Simulation summary

Within DFT (r2SCAN), a sheet of NbSn3S8 is found to have a lattice parameter a of 3.598 angstrom, a unit-cell parameter b of 12.88 angstrom and a separation of the outermost nuclei along the surface normal of 3.026 angstrom. A neutral Hf vacancy in HfPt2NiSi4 (Pm) (32-atom cell, from the pure elements) was studied in DFT (LDA) (remark: doubtful: it includes the strain energy of another functional's geometry), where its formation energy E_f equals 2.64 eV. Within optB86b-vdW, ZrTeS4 (P2/m) (remark: doubtful) is found to have an effective mass of electrons of 0.30 m0. Within DFT (LDA), a (110) film of PdNi4 (about 8 Å thick ({210} on the underlying cubic axes), with Fe for the outermost Ni) is found to have a work function φ of 3.87 eV. When LiZnAs (F-43m) is measured, the band gap is 1.51 eV (300 K, optical absorption edge). Within DFT (r2SCAN), Nowotny–Juza lithium zinc arsenide is found to have a calculated widest band gap in the vicinity of the Fermi level of 1.219 eV and a calculated E_gap (HOMO-LUMO) of 1.219 eV. Within DD-PBE0, Mg2Hg2SeTe3 (Pm) is found to have a calculated energy gap of 1.18 eV. Within vdW-DF3-opt1, the lanthanum(III) sulfide(010) surface (C2/m) (18.9 Å slab) is found to have an EA of 3.04 eV. Within DFT (LDA), Hf substituting for Sc (next to 1 Ga, 3 Ni, 4 Rh and 6 Sc) in Sc4Rh2NiGa (R-3m) (1 in 16) is found to have a density of electronic states g(E) within roughly 0.4 eV on either side of the Fermi level of 0.628 states/eV per atom. Within HSE12s, the (11-20) surface of CaCoNi2Ga4 (R-3m) (6.0 Å film) is found to have a calculated energy gap of 0.00 eV. Within DFT (r2SCAN), the (100) surface of NbWMo2 (Immm) (11.1 Å film) is found to have a surface energy γ of 3.66 J/m^2. Ga at the Ir position in Ca4IrO6 (R-3c) (1-in-4 replacement) was studied in MACE-MPA-0 (machine-learned potential), where its substitution energy E_sub equals -2.53 eV. Within r2SCAN+SOC, a neutral Pd vacancy in Sc4PdGa3 (Pmm2) (32-atom supercell, referenced to the pure elements) (remark: doubtful: it includes the strain energy of another functional's geometry) is found to have a formation energy E_f of 2.58 eV. Na2LaYTe4 (P2/m) was studied in DFT (r2SCAN), where its formation energy from the elements equals -1.63 eV/atom. Experimentally, TaSn2 (Fddd) has a volume of 22.04 Å³/atom (diffraction). Within r2SCAN+D3(BJ)-ATM, TaSn2 (Fddd) is found to have a V/N of 22.1 Å³ per atom. Within AM05+U, Bi at the Sb position in manganese(II) antimonate (P-31m) (doped with 25% bismuth) is found to have a net magnetic moment of the simulation cell (spin only) of 10 μB and a highest spin moment of any atom of 4.641 μB. the TaW6(001) surface (I4/mmm) (11.1 Å slab) was studied in hybrid DFT (HSE06), where its work function φ equals 4.02 eV.